First-principles data

crystal & space group & case & measured & theory & remark & result \\
\hline
FeCoPtNi & Pmmm & strained +5.4% in shear between [001] and [010] & - & PET-OMat-S (machine-learned potential) & - & strain energy E$_s$ 14.57 meV/atom; tangential stress 7.011 GPa \\
Sm$_2$ZnVO$_6$ & P4/mmm & - & - & PET-OMat-S (machine-learned potential) & - & mean atomic volume 11.9 Å³ per atom \\
HfF$_2$I$_2$ & Cmmm & pressurized to 1 GPa & - & PBE+D3(BJ) & - & lattice parameter along the a axis 4.119 angstrom; unit-cell parameter b 17.54 angstrom; c-axis length 4.111 angstrom; density 5.257 g/cm³; mean distance to the closest neighbouring atom 2.323 angstrom; shortest F nearest-neighbour distance 2.056 angstrom \\
TiTaPtZn & P4mm & - & - & DFT (PBEsol) & - & calculated E$_{gap}$ 0.00 eV \\
B$_2$AsSb & P3m1 & ε$_{biax}$ = -1.6% in the (0001) plane & - & GW (G₀W₀@PBEsol) & - & calculated minimum direct band gap 1.996 eV \\
Nb4C2PS & P-6m2 & +1.2% biaxial strain in the (0001) plane & - & DFT-LDA & - & calculated E$_{gap}$ 0.00 eV \\
monoclinic WO3 & P21/c & -1.6% uniaxial strain along [100] & - & DFT (PBE) & - & strain energy E$_s$ 0.461 meV/atom; applied uniaxial stress (σ > 0 for tension) -0.974 GPa \\
Pb$_2$HfTiO$_6$ & P4mm & - & - & DFT (PBEsol) & - & m$_h$* (harmonic average over directions) 0.520 m_e; structural energy difference relative to the P4/mmm form -37.95 meV/atom \\
MoFeB & Fmmm & - & - & DFT (PBE) & - & net spin moment 0.00 μB/atom \\
Mn$_2$IrCo & C2/m & ε$_{biax}$ = +2% in the (001) plane & - & DFT (PBEsol) & not the ground state & mean atomic volume 11.6 Å³ per atom \\
PbSi$_2$N$_4$ & P2$_1$/m & - & - & GFN1-xTB (tight binding) & - & compression modulus 104 GPa \\
In4Te2SeS & - & sheet & - & DFT (PBE) & doubtful & ionisation energy 5.35 eV \\
Pb$_{10}$S$_9$Se & C2/m & [001] axis strained uniaxially by +3% & - & r2SCAN meta-GGA & - & calculated E$_{gap}$ 0.49 eV \\
Ag$_3$Cu$_5$O$_4$ & Cm & [001] axis strained uniaxially by +0.8% & - & DFT (PBEsol) & - & mean atomic volume 14.1 Å³ per atom \\
A15 V3Sn & Pm-3n & - & formation enthalpy = -66.9 kJ/mol (cubic, 298 K) & DFT (PBEsol) & doubtful: it includes the strain energy of another functional's geometry & formation energy 0.00 eV/atom \\
Ba$_2$SrZr$_3$O$_9$ & P4/mmm & - & - & rigid-ion Morse (force field) & - & mean atomic volume 14.6 Å³ per atom \\
triclinic BiTaO$_4$ & - & pressurized to 5 GPa & BiTaO4 (P-1) at ambient pressure: band gap = 3.06 eV (powder, UV-vis diffuse reflectance) & HSE06@PBE & - & calculated E$_{gap}$ 4.25 eV \\
Hf$_3$Nb$_2$O$_{10}$ & I4/mmm & - & - & MACE-MPA-0 (machine-learned potential) & - & mean atomic volume 10.8 Å³ per atom \\
WMoN$_2$ & P3m1 & strained +3% in shear between [1$\bar{1}$00] and [11$\bar{2}$0] & - & DFT (PBEsol) & - & calculated E$_{gap}$ 0.00 eV \\
Zr3N & R-3c & - & - & DFT (PBEsol) & without LO-TO splitting & highest-frequency Γ mode without LO–TO splitting 517 1/cm \\
orthorhombic BaBr$_2$ & - & - & - & DFT-LDA & - & calculated minimum direct band gap 4.017 eV \\
LaCuOSe & P4/nmm & ε$_{biax}$ = -1.6% in the (001) plane & unstrained LaCuOSe (P4/nmm): a = 4.067, c = 8.801 Å & DFT (PBEsol) & - & lattice parameter along the a axis 3.952 angstrom; c-axis length 8.808 angstrom; density 7.179 g/cm³; mean distance to the closest neighbouring atom 2.410 angstrom; shortest Cu nearest-neighbour distance 2.477 angstrom; maximum first-shell Cu–neighbour separation r$_{max}$ 2.477 angstrom \\
InGaP$_2$ & P3m1 & ε$_{biax}$ = +4.5% in the (0001) plane & - & DFT (PBE) & - & strain energy E$_s$ 39.04 meV/atom; mean in-plane normal stress in the tension-positive convention 5.501 GPa \\
In$_6$AlP$_3$Sb$_4$ & R3m & pressurized to 1.5 GPa & - & DFT (PBEsol) & - & lowest zone-centre optic mode frequency (negative when imaginary) 20.90 1/cm \\